Calculations on YRe2SiC in Cmcm (+3% shear strain between [001] and [010]) with PET-MAD-S 1.6 (machine-learned potential) yield a total energy per atom referenced to zero strain of 3.608 meV atom⁻¹ and a stress in shear of 2.484 GPa.
With MACE-MPA-0 (machine-learned potential), we obtain for ordered Sn0.5Si0.5O2 in P6_3, No. 173 an average volume per atom of 19.8 A^3/atom.
With r²SCAN+rVV10, we obtain for Pb2SnZr3O9 in P-3m1 a mh* (harmonic average over directions) of 0.514 m_e.
With PBEsol, we obtain for ordered Zr0.75Ti0.25O2 in Amm2, No. 38 a calculated smallest valence-to-conduction band gap at the same k-point of 2.851 eV.
With PBEsol, we obtain for CuAu-ordered GaAs0.5Sb0.5 (biaxially strained by +1.2% in the (001) plane) an average volume per atom of 26.1 A^3/atom.
Calculations on ordered In0.75Al0.25P in R3m, No. 160 (biaxially strained by +2% in the (0001) plane) with PBEsol (remark: doubtful) yield a mean clamped-ion dielectric constant of 10.85 and a zero-frequency electronic refractive index (directional average) of 3.294.
Calculations on LuBiAl2O6 in R32, No. 155 with PBE yield a density of 8.375 g/cm³, an avg. NN distance rNN of 1.988 Å, a lattice parameter a of 5.338 Å, a lattice constant c of 12.87 Å and an average Bi-site bond length (3 nearest neighbors) of 2.335 Å.
With r2SCAN, we obtain for a sheet of Ga2TeSe (-1% uniaxial strain in its plane, at right angles to a shortest lattice vector) (remark: without LO-TO splitting) a highest Γ-point phonon frequency of 293 cm^-1.
With vdW-DF-cx, we obtain for Sc2InAlN4 in P4/mmm, No. 123 a mh* (harmonic average over directions) of 0.281 m_e, a GH of 137.7 GPa, a polycrystalline Young's modulus (Hill) of 333.3 GPa, an elastic constant C11 of 406.2 GPa and an elastic constant C12 of 68.09 GPa.
Calculations on ordered ZrS1.75Se0.25 in P3m1, No. 156 with LDA (remark: doubtful: it includes the strain energy of another functional's geometry) yield a ΔHf of -1.65 eV/atom.
With r2SCAN, we obtain for eta-AuSn4 in Ccce, No. 68 (+1.5% biaxial (010) strain at constant perpendicular cell length) a calculated energy gap of 0.00 eV.
Calculations on NbCd in Pmma, No. 51 with PBEsol yield a ΔHf of 0.20 eV/atom.
With PBEsol, we obtain for Zr2AlN in P63/mmc (+2.4% biaxial strain in the (0001) plane) a lattice parameter a of 3.300 Å, a lattice constant c of 14.08 Å, a density of 5.587 g/cm³, an avg. NN distance rNN of 2.447 Å, a shortest Zr–neighbor distance in the first coordination shell of 2.271 Å and a maximum distance from Zr to its first-shell neighbors of 2.271 Å.
Calculations on L12 NbRu3 (at 7.5 gigapascals) with optB88-vdW yield an elastic constant C44 of 185.8 GPa, a Poisson's ratio (Hill) of 0.301, a polycrystalline longitudinal sound velocity of 6.549 km s⁻¹, an aggregate shear-wave velocity VS of 3.496 km s⁻¹ and a Debye temperature ΘD from the average sound velocity of 477.3 K.
With LDA, we obtain for RuRhCo6 in Pmm2, No. 25 an average DOS within approximately ±0.2 eV of the Fermi level of 1.137 states/eV per atom, an electron spin polarization in an energy window around EF of -9.43 % and a largest local magnetic moment (spin contribution) of 1.688 Bohr magnetons.
Calculations on CrMnO4 in P2_1/m, No. 11 with MACE-MPA-0 (machine-learned potential) yield an average volume per atom of 10.6 A^3/atom. In experiments on CrMnO4 (Cmcm), the volume is 12.84 Å³/atom (298 K, diffraction).
Calculations on a sheet of Ga3Se2S (+1.5% biaxial strain in its plane) with PBE yield a total energy per atom referenced to zero strain of 3.286 meV atom⁻¹ and an average in-plane stress σ2D (+ tensile, − compressive) of 1.267 N/m.
With r2SCAN, we obtain for RuCrCN in P6_3mc, No. 186 an average volume per atom of 9.2 A^3/atom.
With PBEsol, we obtain for InBP2 in P3m1 (on the lattice of GaBP2) an avg. NN distance rNN of 2.042 Å and an average In-site bond length (4 nearest neighbors) of 2.350 Å.
With MS2, we obtain for BaSr2Ru3O9 in Cmmm, No. 65 a calculated energy gap of 0.00 eV.
With PBEsol, we obtain for beta-quartz germanium dioxide in P6_222, No. 180 a conduction-band effective mass of 0.39 m_e.
Calculations on WGeO4 in P2/c, No. 13 with r²SCAN+rVV10 yield a relative energy vs. the Pnna polymorph of 73.35 meV atom⁻¹.
With HSE06@PBE, we obtain for Ga3PAs2 in P3m1, No. 156 ([1-100]–[0001] shear strain: +3.38%) a calculated energy gap of 1.52 eV.
Calculations on Hf3Nb3C4 in P3m1 (at 16 GPa) with r2SCAN yield a lattice parameter a of 3.129 Å, a lattice constant c of 15.48 Å, a density of 10.91 g/cm³, an avg. NN distance rNN of 2.169 Å, a shortest Nb–neighbor distance in the first coordination shell of 2.132 Å and a maximum distance from Nb to its first-shell neighbors of 2.141 Å.